First-principles data

rVV10 predicts that FeNO$_{2}$F$_{6}$ (Cmmm) (at a pressure of 6 GPa) has a theoretical band gap of 1.3 eV. MN15 gives HgCd$_{4}$SeTe$_{4}$ (R3m) a theoretical band gap of 1.6 eV. HSE06 hybrid DFT predicts that Sr2PtH4 (I4/mmm) (-1% biaxial strain in the (001) plane) has a theoretical band gap of 1.3 eV. DFT-LDA predicts that Cu3Ag (I4/mmm) has a theoretical band gap of 0.0 eV. HSE06 hybrid DFT gives high-temperature hexagonal barium aluminum oxide (+3% uniaxial deformation along [0001]) a theoretical band gap of 5.6 eV. When unstrained BaAl2O4 (P63) is measured, the band gap is 5.8 eV (approximate). r2SCAN meta-GGA predicts that CsKCaH$_{4}$ (I4mm) has a theoretical band gap of 3.6 eV. SCAN+rVV10 predicts that Cs2CdSe2 (Ibam) has a theoretical band gap of 2.4 eV. r²SCAN+D3(BJ)-ATM predicts that CaSnO$_{3}$ (calcium metastannate) (R$\bar{3}$) has a theoretical band gap of 3.8 eV. Experiment gives it a band gap of 4.4 eV (powder, optical absorption). HSE06 hybrid DFT gives CoFeSb (P4/nmm) a theoretical band gap of 0.0 eV. MN15 predicts that Zn$_{2}$SnGeP$_{4}$ (I$\bar{4}$) has a theoretical band gap of 3.2 eV. DFT (PBEsol) gives Zn$_{2}$CoNi (C2/m) a theoretical band gap of 0.0 eV. HISS gives CoCuAl (I4mm) (-3.6% uniaxial strain along [110]) a theoretical band gap of 0.0 eV.